Task: estimate the DFT-r2SCAN result for molybdenum diboride (P6₃/mmc, no. 194) (remark: without LO-TO splitting).
Answer: highest Γ-point phonon frequency 912 cm⁻¹

Q: What does DFT-PBEsol give for SrSiN₂ (I4̄2d, no. 122)?
A: The polarization-averaged long-wavelength refractive index is 2.281 and the n_e − n_o is -0.081.

Q: What does DFT-HSE06 give for WVNbTi (F4̄3m, no. 216) (at 3 GPa)?
A: The wavenumber of the lowest-lying optical phonon at the Brillouin zone centre (negative if imaginary) is 150.7 cm⁻¹.

Q: What does TM give for Ba3ZnN2O (P4/mmm)?
A: The computed energy gap is 0.35 eV.

Q: What does DFT-HSE06 give for ordered Cd₀.₂Zn₀.₈S₀.₄Te₀.₆ (R3m, no. 160)?
A: The wavenumber of the lowest-lying optical phonon at the Brillouin zone centre (negative if imaginary) is 29.39 cm⁻¹.

Task: estimate the r2SCAN+rVV10 result for Rh2CuTi3 (Cmmm).
Answer: computed energy gap 0.00 eV

Q: What does DFT-PBEsol give for SrCaAuGa (R3m) (on the lattice of SrCaRhGa)?
A: The electronic density of states near the Fermi level (within about 0.2 eV) is 0.847 states/eV per atom, the mean Fermi velocity ⟨v_F⟩ is 3.623 10⁵ m/s, the unscreened plasma energy averaged over polarisation directions is 4.069 eV, the in-plane Drude plasma frequency is 4.324 eV, the Drude plasma frequency for light polarized along c is 3.504 eV and the orientationally averaged ρλ figure of merit is 15.63 10⁻¹⁶ Ω m².

Q: What does PET-OMAD-S (machine-learned potential) give for CdKP (P6₃/mmc, no. 194)?
A: The incompressibility is 31 GPa.

Task: estimate the DFT-PBEsol result for B20 RuGe (P213) (-0.5% uniaxial strain along [110]) (remark: doubtful: the gap is so narrow that the bands may be crossed or inverted).
Answer: computed minimum direct band gap 0.251 eV
In the lab, unstrained RuGe (B20 cubic, P213) shows a band gap of 0.15 eV (ceramic, electrical resistivity).

Q: What does DFT-r2SCAN give for InWV₂ (P4/mmm, no. 123)?
A: The electronic density of states near the Fermi level (within about 0.2 eV) is 0.945 states/eV per atom, the mean Fermi velocity ⟨v_F⟩ is 2.285 10⁵ m/s, the Hill-averaged shear modulus G_H is 82.74 GPa, the Hill-averaged Young's modulus is 213.1 GPa, the C11 is 251.6 GPa and the C12 is 135.4 GPa.

Task: estimate the DFT-r2SCAN result for SnSi3 (P2/m) (on the lattice of GeSi3).
Answer: mean nearest-neighbour (NN) spacing 2.321 Å and avg. NN distance at the Sn site (4 neighbors) 2.485 Å

Q: What does DFT-r2SCAN give for SnPb₄Se₂Te₃ (R3m, no. 160) (-3% biaxial strain in the (0001) plane)?
A: The E_strained − E_unstrained is 13.49 meV atom⁻¹ and the average in-plane normal stress (+ tensile, − compressive) is -2.253 GPa.

Q: What does DFT-PBEsol give for ordered Mg₀.₅Cd₀.₅Te₀.₇₅S₀.₂₅ (Cm, no. 8)?
A: The formation energy is -0.70 eV/atom.

Q: What does PET-OMat-S (machine-learned potential) give for W₂Ti₂N₃ (I4/mmm, no. 139)?
A: The incompressibility is 304 GPa.

Task: estimate the DFT-r2SCAN result for RhY (P6₃/mmc, no. 194).
Answer: formation energy -0.81 eV/atom
As measured, RhY (Pm-3m) has a formation enthalpy of -152 kJ/mol.

Task: estimate the MGGAC result for ordered Ga₁.₅Al₀.₅NP (Cmm2, no. 35) (remark: doubtful: the gap is so narrow that the bands may be inverted).
Answer: CBM effective mass 0.16 m_e

Q: What does rev-vdW-DF2 give for 4H-tin(IV) sulfide?
A: The directionally averaged lattice thermal conductivity κ_L at room temperature is 8.980 W m⁻¹ K⁻¹, the κ_L (⊥ c, 300 K) is 12.49 W m⁻¹ K⁻¹, the lattice contribution to the c-axis thermal conductivity at room temperature is 1.966 W m⁻¹ K⁻¹ and the orientation-averaged phonon thermal conductivity at room temperature for isotopically pure material is 9.157 W m⁻¹ K⁻¹.
When SnS2 (P-3m1) is measured, the thermal conductivity is 3.45 W/(m K) (nanostructure, 16 nm, in the basal plane, 295 K, microfabricated thermoelectric measurement platform).

Q: What does r2SCAN+D4 give for Ba₄As₂HBr (R3̄m, no. 166) (+1.5% biaxial strain in the (0001) plane)?
A: The computed minimum direct band gap is 1.587 eV.

Q: What does DFT-PBEsol give for WTa₂B₂ (P4/mbm, no. 127) (remark: without LO-TO splitting)?
A: The highest Γ-point phonon frequency is 610 cm⁻¹.

Task: estimate the MACE-MPA-0 (machine-learned potential) result for PtNiCo₂Ca₄N₄ (Fmmm, no. 69).
Answer: average volume per atom 15.4 A^3/atom

Task: estimate the DFT-r2SCAN result for Pd₂YMg₂ (I4/mmm, no. 139).
Answer: formation energy -0.63 eV/atom

Q: What does DFT-HSE06 give for GaAlIn₂NSb₃ (Pmm2, no. 25) (remark: doubtful: the cell and its end members may not have kept one structure)?
A: The In₂Al₂NSb₃–In₂Ga₂NSb₃ mixing energy (Pmm2 endmembers as reference) is 35.46 meV atom⁻¹.

Task: estimate the DSH result for magnesium orthovanadate (Cmce, no. 64) (+1.5% biaxial strain in the (100) plane, other dimensions held).
Answer: computed energy gap 6.76 eV
In the lab, unstrained Mg3V2O8 (Cmce) shows an optical gap of 3.85 eV (fundamental absorption boundary, optical absorption).

Q: What does WC give for Sr2CrNbO6 (C2/m) (remark: not the ground state)?
A: The net spin moment is 0.30 Bohr magnetons per atom.

Q: What does DFT-PBEsol give for GaNbO4 (F-43m) (remark: without LO-TO splitting)?
A: The highest Γ-point phonon frequency is 1017 cm⁻¹.

Q: What does DFT-HSE06 give for LiLuO₂ (P6₃/mmc, no. 194)?
A: The formation energy is -2.93 eV/atom.

Task: estimate the DFT-HSE06 result for KSe₈ (I4/mmm, no. 139).
Answer: wavenumber of the lowest-lying optical phonon at the Brillouin zone centre (negative if imaginary) -197.7 cm⁻¹

Task: estimate the DFT-r2SCAN result for Nb2Ge3 (I4/mmm).
Answer: crystallographic density D_x 8.153 g/cm3, mean nearest-neighbour (NN) spacing 2.772 Å, a-axis lattice constant 3.381 Å, c lattice constant 14.38 Å and avg. NN distance at the Nb site (14 neighbors) 2.971 Å

Q: What does DFT-r2SCAN give for Cu₂Mg₂Ba₃P₄ (P3̄m1, no. 164)?
A: The wavenumber of the lowest-lying optical phonon at the Brillouin zone centre (negative if imaginary) is 52.35 cm⁻¹.

Q: What does DFT-r2SCAN give for NaTlFe2O4 (C2) (remark: doubtful: it relaxed to a cell whose proportions differ from the given one's by over 8%)?
A: The CBM effective mass is 3.90 m_e.

Q: What does SevenNet-0 (machine-learned potential) give for HfSc3Ir2 (Fmm2)?
A: The formation energy is -0.80 eV/atom.

Task: estimate the r2SCAN+rVV10 result for TaIrZn (Imm2).
Answer: electronic density of states near the Fermi level (within about 0.2 eV) 0.506 states/eV per atom and mean Fermi velocity ⟨v_F⟩ 5.177 10⁵ m/s